Calculated properties

PBEsol gives rhombohedral BaNi$_{2}$V$_{2}$O$_{8}$ (barium nickel vanadate) (#148) a max. atomic moment of 1.34 Bohr magnetons, a magnetisation μ$_{0M}$ of 0.00 T and an energy of the lowest non-ferromagnetic order relative to the ferromagnetic state of -127 meV per magnetic atom. Measurements on it find an ordered moment of 1.55 μB (for Ni, at 8 K, by neutron diffraction, on a powder).
r²SCAN gives tetragonal Au$_{2}$GaLaSi (#107) a formation energy of -0.72 eV per atom.
r²SCAN gives triclinic B$_{2}$KO$_{6}$P (#1) a magnetization M of 0.00 μB per atom.
r²SCAN gives La3Ga4Cl (I4/mcm) an atomic volume of 24.0 Å^3/atom. In experiments on it, the volume is 23.85 Å³/atom (293 K, diffraction).
r²SCAN predicts that tetragonal BaN$_{2}$O$_{3}$SrZr$_{2}$ (#99) has a magnetization M of 0.00 μB per atom.
r²SCAN gives LiLu2RuO6 (P21/c) a spin polarisation of the current along its most favourable direction of 0.0 %, a largest altermagnetic splitting between spin-up and spin-down bands of 0.00 eV, a mean altermagnetic spin-splitting energy ⟨ΔE⟩ of 0.000 eV and an energy gain of the most stable altermagnetic configuration over the lowest non-altermagnetic one of -0.3 meV per magnetic atom.
r²SCAN gives Li2HoSi2 (I4/mmm) a density of 4.38 g/cm³, a decomposition energy (negative if stable) of 23 meV per atom and a total DOS at the Fermi energy of 0.23 per eV per atom.
r2SCAN+rVV10 gives NaOH (P21/c) a B$_{0}$ of 41 GPa.
r2SCAN+rVV10 gives BaFeN (P4/nmm) a magnetization M of 0.00 μB per atom.
r2SCAN+rVV10 predicts that IrSeBr (R-3) has a density of 8.92 g/cm³, a decomposition energy (negative if stable) of 45 meV per atom and an energy of cohesion of 4.26 eV per atom.
r2SCAN+U predicts that trigonal Cl$_{5}$Mn$_{4}$N (#157) has an atomic volume of 21.4 Å^3/atom.
r²SCAN gives YbSbO4 (P2/c) a density of 7.96 g/cm³, a decomposition energy (negative if stable) of 26 meV per atom and an energy of cohesion of 5.07 eV per atom.
HSE06 gives Ba2LuNbO6 (I4/m) a calculated minimum direct band gap of 4.64 eV, a density of 7.22 g/cm³ and a decomposition energy (negative if stable) of -73 meV per atom.
HSEsol gives tetragonal AgAuBr$_{6}$Cs$_{2}$ (#139) a formation energy of -1.02 eV per atom.
PBE predicts that LaPt4Si2 (Cmmm) (no spin) has a formation energy of -0.84 eV per atom.
r2SCAN+rVV10 predicts that monoclinic B$_{2}$H$_{6}$ (diborane) (#14) has a crystal lattice energy of 25.4 kJ mol⁻¹.